First-principles data

crystal, space group, system, method, remark, result, experiment
Ga2NAs, P3m1, biaxially strained by -1% in the (0001) plane, r2SCAN, -, strain normal to the (0001) plane 0.473 %, -
BaSnSb2O8, P-3m1, -, SevenNet-0 (machine-learned potential), -, volume 18.7 Å³/atom, -
orthorhombic BaSi2, Pnma, -1.6% biaxial strain in the (010) plane, r2SCAN, -, lattice constant a 8.904 Å; lattice constant b 6.824 Å; lattice constant c 11.41 Å; density 3.707 g/cm³; mean distance to the nearest neighbour 2.720 Å; shortest distance from Si to its first shell of neighbours 2.380 Å, "BaSi2 (Pnma): a = 8.92, b = 6.75, c = 11.57 Å (diffraction, on the paper's own axes); unstrained BaSi2 (orthorhombic BaSi2 type, Pnma): density = 3.68 g/cm³"
InAlO3, R-3, with the lattice vectors of GaAlO3, B1WC, -, calculated smallest direct gap 5.413 eV, -
TiPtSi, P63mc, -, HSE06, -, density of states within about 0.2 eV of the Fermi level 0.249 states/eV per atom; shear modulus (Hill average) 82.01 GPa; Young's modulus (Hill average) 213.4 GPa; elastic constant C11 337.0 GPa; elastic constant C12 171.2 GPa; elastic constant C13 111.3 GPa, -
Cd2SnO4, C2/m, -, SevenNet-l3i5+D3(BJ) (machine-learned potential), without LO-TO splitting, highest zone-center phonon frequency 601 cm-1, -
CaMgGe, P63mc, -, PET-OMAD-S (machine-learned potential), -, volume 22.7 Å³/atom, -
Ga3AlSbAs3, Pmm2, -, r2SCAN, doubtful, hole mass (harmonic mean over directions) 0.139 m_e, -
ZrAgPdAu, Pmmm, -, vdW-DF-cx, -, formation energy -0.31 eV/atom, -
HfIrAgSn, I-4m2, -, PET-OMAD-S (machine-learned potential), doubtful: it relaxed to a cell whose proportions differ from the given one's by over 8%, formation energy -0.37 eV/atom, -
La2Rh3Ge, R-3m, -, PBEsol, -, density of states within about 0.2 eV of the Fermi level 0.519 states/eV per atom; shear modulus (Hill average) 37.00 GPa; Young's modulus (Hill average) 101.8 GPa; elastic constant C11 217.0 GPa; elastic constant C12 72.67 GPa; elastic constant C13 101.1 GPa, -
Al3Ga5C2O8, P1, -, PBEsol, doubtful, hole mass (harmonic mean over directions) 6.322 m_e, -